Compound	Space group	System	Theory	Remark	Result	expt.
MnSn2O6	Pbcn	-	HSE	-	average volume per atom 10.8 Å³/atom	-
Ba<sub>8</sub>CrNb<sub>7</sub>O<sub>28</sub>	Cm, #8	-	r²SCAN	-	theoretical density 4.21 g/cm^3; energy above the lowest-energy combination of other phases 118 meV per atom; E<sub>coh</sub> 6.28 eV per atom	-
As<sub>7</sub>S<sub>8</sub>Si<sub>8</sub>W	P1, #1	-	r2SCAN+rVV10	-	average volume per atom 22.0 Å³/atom	-
B<sub>4</sub>CaFe<sub>4</sub>	P4<sub>2</sub>/n, #86	-	r²SCAN	-	net magnetization 0.00 μB/atom	-
As<sub>2</sub>Mg<sub>2</sub>Sr	P-3m1, #164	-	r²SCAN	-	rigidity modulus 40 GPa; E 95 GPa	-
BBrMg<sub>2</sub>N<sub>2</sub>	C2/c, #15	-	r2SCAN+rVV10	-	rigidity modulus 31 GPa; E 82 GPa	-
AsNiO<sub>3</sub>	P-31m, #162	-	r2SCAN+U, with HSE06's ε∞	-	static dielectric constant 8.2	-
CBTS	P3<sub>1</sub>21, #152	-	a search for surface states (r2SCAN+rVV10)	may differ on a face or cut of like energy	computed surface electronic gap from a semilocal exchange-correlation functional 0.76 eV	-
GeOsSc	P-62m, #189	-	r²SCAN	-	elongation of the equilibrium crystal shape 1; particle flatness (Wulff model) 1.16; weighted surface energy γ̄ (Wulff shape) 2.017 J m-2; E<sub>f</sub> of a 5 nm nanoparticle -0.441 eV per atom; sphericity of the Wulff shape 0.95	-
Ag<sub>2</sub>Br<sub>6</sub>Hf(10-17)	R-3, #148	-	r2SCAN+D4	-	specific surface energy 0.13 J m-2	-
AgGaSeTe	Cc, #9	V<sub>Ag</sub>[0], Ag-rich	r2SCAN+rVV10	-	E<sub>f</sub> 0.42 eV	-
Y3Pd4	R-3	-	r²SCAN	-	rigidity modulus 26 GPa; E 72 GPa	-
Al<sub>7</sub>Hf<sub>6</sub>(10-11)	R-3m, #166	-	r²SCAN	-	specific surface energy 1.94 J m-2	-
Mg<sub>3</sub>N<sub>4</sub>W	Pmn2<sub>1</sub>, #31	-	G0W0 from r2SCAN	-	computed G0W0 band gap 5.24 eV	-
BaCd<sub>3</sub>Pd<sub>2</sub>	P6/mmm, #191	-	r2SCAN+rVV10	-	theoretical density 8.35 g/cm^3; energy above the lowest-energy combination of other phases 43 meV per atom; E<sub>coh</sub> 2.98 eV per atom; D(E<sub>F</sub>) 0.59 per eV per atom	-
Cu<sub>2</sub>HgSe<sub>3</sub>SnTe	Cm, #8	-	r²SCAN	-	bulk modulus B<sub>0</sub> 57 GPa	-
zinc-blende indium phosphide	-	-	the study of doping limits (r2SCAN, against HSE06's band edges)	-	CBM energy minus n-type Fermi-level pinning energy -0.95 eV; Fermi-level limit for hole doping, measured upward from the top of the valence band -0.42 eV	-
Cu<sub>4</sub>P<sub>2</sub>Sc	P4<sub>2</sub>/mnm, #136	-	r²SCAN	-	theoretical density 6.47 g/cm^3; energy above the lowest-energy combination of other phases 8 meV per atom; E<sub>coh</sub> 4.31 eV per atom; D(E<sub>F</sub>) 0.24 per eV per atom	-
FNb<sub>16</sub>O<sub>24</sub>	P-1, #2	no spin	r²SCAN	-	theoretical density 6.84 g/cm^3; E<sub>coh</sub> 6.68 eV per atom; D(E<sub>F</sub>) 0.255 per eV per atom	-
In<sub>31</sub>OsS<sub>32</sub>Te<sub>16</sub>(0 0 1)	Cm, #8	-	r2SCAN+rVV10	may be polar	specific surface energy 0.52 J m-2	-
Ge<sub>3</sub>V<sub>5</sub>	I4/mcm, #140	no spin	r²SCAN	-	average volume per atom 13.6 Å³/atom	Ge3V5 (P63/mcm): volume 14.23 Å³/atom (diffraction)
O<sub>40</sub>Pb<sub>24</sub>SnTi<sub>7</sub>(1 1 0)	P1, #1	-	r²SCAN	-	specific surface energy 0.55 J m-2	-
MgZn7O8	P3m1	-	HSE	-	theoretical density 5.31 g/cm^3; energy above the lowest-energy combination of other phases 9 meV per atom	-
Nb5Sb4	I4/m	(120) surface	r²SCAN	-	workfunction 4.64 eV	-